Simulation summary

| Compound | Symmetry | System | Functional | V/N [Å³/atom] | lab value |
|---|---|---|---|---|---|
| MoW7 | C2/m, No. 12 | (001) plane strained biaxially by +0.5% | GFN1-xTB (tight binding) | 17.3 | - |
| fcc Ir | Fm-3m | - | GGA-PBEsol | 14.0 | volume = 14.15 Å³/atom (diffraction) |
| C5GePb5Sn | Cm, No. 8 | (001) plane strained biaxially by +1% | GGA-PBEsol | 20.1 | - |
| ClFNa2 | P4/mmm, No. 123 | - | DFT-LDA | 16.7 | - |
| AlN3ScY | I4mm, No. 107 | - | GGA-PBE | 12.0 | - |
| AuNa3 | Fm-3m, No. 225 | - | DFT-LDA | 21.6 | - |
| Ba2TiRuO6 | Fm-3m | - | r²SCAN | 12.8 | - |
| rock-salt CTa | Fm-3m, No. 225 | - | revPBE | 11.3 | volume = 11.04 Å³/atom (diffraction) |